Simulation summary

SevenNet-l3i5 (machine-learned potential) gives wurtzite AlN (P6_3mc) an average volume per atom of 10.6 Å3/atom. Experimentally, AlN (P63mc) has a volume of 10.43 Å³/atom (diffraction).

r2SCAN+D3(BJ)-ATM predicts that CdCl2 (R-3m) has a B_0 of 21 GPa.

MS2 gives InAlP2 (P-4m2) an average volume per atom of 22.9 Å3/atom.

PBE gives CuPt-ordered In2AsSb (R3m) (remark: doubtful: it includes the strain energy of another functional's geometry) a heat of formation of -0.16 eV/atom.

GLLB-SC predicts that InGaSc2N4 (I-4) (under 10 GPa) has a calculated direct gap E_g,dir of 4.914 eV.

r2SCAN gives CsAu3S2 (P-3m1) an average volume per atom of 30.1 Å3/atom. As measured, CsAu3S2 (P-3m1) has a volume of 28.11 Å³/atom (diffraction).

PBEsol predicts that Ga4As3N (P-43m) has a B_0 of 84 GPa.

PBEsol predicts that Fe2Pt3Ni3 (P4mm) (+1.5% (001) biaxial strain) has a lattice parameter a of 3.802 angstrom, a c of 7.031 angstrom, a crystal density of 14.27 g/cm3, an avg. NN distance r_NN of 2.516 angstrom, a minimum distance from Pt to its nearest neighbors of 2.544 angstrom and a maximum distance from Pt to its first-shell neighbors of 2.749 angstrom.

SevenNet-0 (machine-learned potential) predicts that LaLuAl2O6 (I-42m) has a wavenumber of the lowest-lying optical phonon at the Brillouin zone centre (negative if imaginary) of -138.3 cm⁻¹.

HSE06 predicts that Ba2ZrTiO6 (Pmm2) (under 9 GPa) has a calculated direct gap E_g,dir of 4.205 eV.

PBEsol predicts that WMo (Cmme) (at 3 GPa) has an average volume per atom of 15.4 Å3/atom.

PBEsol predicts that CsRbCl2 (P-3m1) has an isotropic shear modulus μ (Hill approximation) of 6.89 GPa, a Young's modulus (Voigt–Reuss–Hill average) of 17.98 GPa, an elastic modulus C11 of 20.78 GPa, an elastic modulus C12 of 11.97 GPa and an elastic modulus C13 of 10.78 GPa.

SevenNet-l3i5 (machine-learned potential) predicts that TiMoCo4 (P-6m2) (remark: without LO-TO splitting) has a highest optical phonon frequency at Γ of 389 cm⁻¹.

PBEsol gives Ir2Ni2GeSi3 (Pm) an average volume per atom of 13.5 Å3/atom.

PBEsol predicts that a free-standing 2D crystal of NbS2 (remark: without LO-TO splitting) has a highest optical phonon frequency at Γ of 390 cm⁻¹.

PET-OMAD-S+D3(BJ) (machine-learned potential) gives InGa3S4 (P3m1) (remark: without LO-TO splitting) a highest optical phonon frequency at Γ of 351 cm⁻¹.

PBEsol predicts that Ta (Im-3m) has a B_0 of 208 GPa. In the lab, it shows a bulk modulus of 191.6 GPa (single crystal, resonant ultrasound spectroscopy).

CHGNet 0.3.0 (machine-learned potential) gives TaNbN2 (C2/m) (-1.6% [100] uniaxial strain) an E_strain of 0.563 meV atom⁻¹ and a longitudinal stress in uniaxial tension (+) or compression (−) of -1.012 GPa.

mBJ predicts that wurtzite AlSb has a calculated E_gap of 1.59 eV. As measured, AlSb (phase not stated) has a band gap of 1.65 eV (77 K, indirect).

PBEsol predicts that Sn2GeSiO8 (P-4m2) has a conduction-band effective mass of 0.38 m_e.

PBE+D2 predicts that GeSc4Te7 (P-3m1) has a direction-averaged hole mass m_h (harmonic mean) of 0.389 m_e.

PBEsol predicts that Li4In2GaAs (R-3m) (-0.8% [11-20] uniaxial strain) has an electronic DOS in a window of about ±0.2 eV centered on the Fermi energy of 0.292 states/eV per atom, an E_strain of 0.153 meV atom⁻¹ and a longitudinal stress in uniaxial tension (+) or compression (−) of -0.241 GPa.

r2SCAN predicts that TaPtGe (P4/nmm) has a calculated E_gap of 0.00 eV.

PBEsol gives Ga2S2Te (I4_1md) (-3.6% equibiaxial strain in (001), other strain components zero) a direction-averaged hole mass m_h (harmonic mean) of 0.411 m_e and a mean in-plane stress σ_∥ (positive = tensile) of -2.997 GPa.